GGA-PBE run on ZnO, +1.6% [11̄00] uniaxial strain finished: cell volume per atom = 12.4 Å³/atom; vs lab value: unstrained ZnO (P63mc): volume 11.90 Å³/atom (293 K, diffraction)
revPBE+D3(BJ) run on SrSbBr (Fmmm) finished: heat of formation = -1.30 eV/atom
GGA-PBE run on ordered Cd₀.₇₅Zn₀.₂₅Se₀.₅Te₀.₅ (P3m1), -1.5% [0001] uniaxial strain (remark: doubtful: the gap is so narrow that the bands may be crossed or inverted) finished: calculated minimum direct energy gap = 0.119 eV
GGA-PBE run on Fe₃CoPd₂ (P3m1) finished: near-Fermi-level density of states (DOS, window half-width ≈ 0.2 eV) = 1.080 states/eV per atom, spin polarization near the Fermi level = -62.77 %, maximum local spin moment = 2.730 μB
optB88-vdW run on CaZnBiF (P4/nmm) finished: heat of formation = -1.81 eV/atom
GGA-PBE run on MgSiO₃ (Imm2), initial symmetry: Cm (No. 8) finished: E − E(Imm2) = 0.00 meV/atom
optB88-vdW run on HfSSe (P6̄m2), under an applied pressure of 1 GPa finished: cell volume per atom = 22.8 Å³/atom
GGA-PBEsol run on CsBr (Fm3̄m), using the CsI cell parameters finished: average distance from each atom to its closest neighbor = 3.816 angstrom, average nearest-neighbor distance at the 6-coordinate Br site = 3.816 angstrom
GGA-PBEsol run on TiO2(B) (C2/m), -1% uniaxial strain along [010] (remark: doubtful) finished: directional harmonic mean hole mass ⟨1/mh*⟩⁻¹ = 3.781 m_e; vs lab value: unstrained TiO2 (anatase, I41/amd): hole mass 0.8 m_e (298 K)
WC run on Lu₂Sc₂Si₃ (P6̄m2), under an applied pressure of 4 GPa finished: calculated bandgap = 0.00 eV
revPBE run on AgGaO₂ (R3m) (remark: doubtful: it includes the strain energy of another functional's geometry) finished: heat of formation = -1.04 eV/atom
CHGNet 0.3.0 (machine-learned potential) run on zinc-blende GaAs (F-43m), +1% biaxial strain in the (110) plane finished: strain energy = 0.272 meV/atom, avg. in-plane stress (+ = tension) = 0.295 GPa
GGA-PBEsol run on AlAsO₄ (I4̄) (remark: without LO-TO splitting) finished: ω_max(Γ) = 949 cm⁻¹
GGA-PBEsol run on cubic CsPbBr₃ (Pm3̄m), +3% [110]/[001] shear strain finished: minimum optical phonon frequency ω_min at the Γ point (imaginary modes negative) = -25.00 cm⁻¹
HSE06 hybrid DFT run on CaTi₂O₅ (Cmcm) finished: calculated minimum direct energy gap = 4.666 eV
optB88-vdW run on InGa₂BN₄ (Pm) finished: conduction-band effective mass = 0.18 m_e